{"formula": "NaMgP", "sg": "P4/nmm", "xc": "hybrid DFT (HSE06)", "calculated min. direct gap [eV]": 2.501}
{"formula": "TlPF6", "sg": "#148", "case": "in the TlAsF6 lattice", "xc": "DFT (PBEsol)", "remark": "doubtful: two programs disagree under PBEsol", "calculated min. direct gap [eV]": 6.214}
{"formula": "In2Al2PAs3", "sg": "#8", "case": "in the Ga2Al2PAs3 lattice", "xc": "hybrid DFT (HSE06)", "calculated min. direct gap [eV]": 1.723}
{"formula": "RbTlO", "sg": "R3m", "xc": "r2SCAN+D3(BJ)-ATM", "calculated min. direct gap [eV]": 1.977}
{"formula": "Sr2GeO4", "sg": "#139", "xc": "hybrid DFT (HSE06)", "calculated min. direct gap [eV]": 5.003}
{"formula": "In2SnTeO8", "sg": "#65", "case": "6 GPa", "xc": "hybrid DFT (HSE06)", "calculated min. direct gap [eV]": 2.845}
{"formula": "LaLuCu2O2Te2", "sg": "#99", "xc": "DSH+SOC", "calculated min. direct gap [eV]": 2.246}
{"formula": "sulvanite-type Cu3VTe4", "sg": "#215", "xc": "SCAN", "calculated min. direct gap [eV]": 0.979}
{"formula": "GaAl3P2As2", "sg": "Amm2", "case": "at 2 GPa", "xc": "hybrid DFT (HSE06)", "calculated min. direct gap [eV]": 2.128}
{"formula": "β-cristobalite SiO2", "sg": "I-42d", "xc": "DFT (PBEsol)", "calculated min. direct gap [eV]": 5.779, "experiment": "SiO2 (P42/mnm): optical gap = 8.75 eV (single crystal, 290 K, optical absorption threshold)"}
{"formula": "HfO2", "sg": "#60", "case": "in the TiO2 lattice", "xc": "hybrid DFT (HSE06)", "calculated min. direct gap [eV]": 6.504, "experiment": "unstrained HfO2 (monoclinic, P21/c): smallest direct gap = 5.61 eV (powder, 300 K, diffuse reflectance)"}
{"formula": "CuInGa4Se8", "sg": "#111", "xc": "r2SCAN+rVV10", "calculated min. direct gap [eV]": 0.816}